We ran vdW-DF2 on TaP in I41md (+0.8% isotropic strain within the (001) plane) (remark: without LO-TO splitting) and found that its highest Γ-point phonon frequency is 379 cm^-1. Experiment gives unstrained TaP (I41md) a highest zone-centre phonon of 411 cm⁻¹ (single crystal, Raman at room temperature).
We ran AM05 on In3AlP2As2 in Amm2 and found that its theoretical band gap is 0.59 eV.
When InAl2PSb2 in P3m1 is calculated with PBEsol, the min. optical phonon freq. at Γ (imag. as negative) is 35.30 cm^-1, the direction-averaged lattice contribution to the thermal conductivity at room temperature is 10.49 W/m·K, the lattice contribution to the thermal conductivity normal to the c axis at room temperature is 12.22 W/m·K, the c-axis κ_lat at room temperature is 7.042 W/m·K and the directionally averaged lattice thermal conductivity at room temperature without isotope scattering is 10.56 W/m·K.
When GdSiO in C2/m (-2% [11-20] uniaxial strain) is calculated with r2SCANh, the theoretical band gap is 1.17 eV.
When MgCd2Hg2Te5 in I-4m2 is calculated with vdW-DF3-opt2, the formation energy is -0.35 eV/atom.
We ran HSE06 on LiSb3O4Cl2 in Amm2 (+1% isotropic strain within the (100) plane) and found that its volume is 16.8 Å³ per atom.
We ran r2SCAN on WAu3 in Pmmm (in the WPt3 lattice) and found that its min. optical phonon freq. at Γ (imag. as negative) is 62.78 cm^-1.
When MgHg3S2Se2 in R-3m is calculated with BEEF-vdW (remark: doubtful: it includes the strain energy of another functional's geometry), the formation energy is -0.26 eV/atom.
We ran r2SCAN+D3(BJ) on Na2MgZrTe4 in P2/m (remark: doubtful) and found that its electron effective mass is 0.33 m0.
We ran PBEsol on ZrAg5 in Cmmm and found that its bulk elastic modulus is 119 GPa.
We ran PBEsol on RbLiZnS2 in C2/c (+4.5% biaxial strain in the (100) plane) (remark: without LO-TO splitting) and found that its highest Γ-point phonon frequency is 365 cm^-1.
When ZnSiO3 ilmenite is calculated with rigid-ion Morse (force field), the min. optical phonon freq. at Γ (imag. as negative) is 153.5 cm^-1.